Crystal & Space group & System & Theory & Computed smallest valence-to-conduction band gap at the same k-point [eV] & expt. \\
\hline
α-SnO & No. 129 & two-dimensional crystal, 1-layer & PBE+D3(BJ) & 3.203 & bulk SnO (P4/nmm): smallest direct gap 2.27 eV \\
MgZnO2 & P4/mmm & (110) surface, 8.5 Å film & HSE06@PBE & 4.272 & MgZnO2 (alloy, P63mc): band gap 4.5 eV (film) \\
(001)-oriented NbLiO$_3$ surface & No. 15 & 14.7 Å thin film & HSEsol & 4.097 & bulk NbLiO3 (R3c): smallest direct gap 3.9 eV (single crystal, 298 K, direct transition) \\
GaIn$_3$Se$_4$ & No. 6 & two-dimensional crystal, 2-layer & HSEsol & 1.796 & - \\
(11$\bar{2}$0)-oriented CdMgS$_2$ surface & No. 156 & 8.1 Å thin film & HSE06@PBE & 3.458 & - \\
(010)-oriented Sc$_3$Li$_2$NaN$_3$Cl$_3$ surface & No. 8 & 5.0 Å thin film & HSEsol & 3.079 & - \\
Li3Cl2I & I4/mmm & (100) surface, 11.6 Å film & HSEsol & 4.156 & - \\
R8 Si & R-3 & (11-20) surface, 16.4 Å film, hydrogen-capped & HSE06 hybrid DFT & 0.809 & bulk Si (phase not stated): smallest direct gap 3.4 eV (4.2 K, at Γ point) \\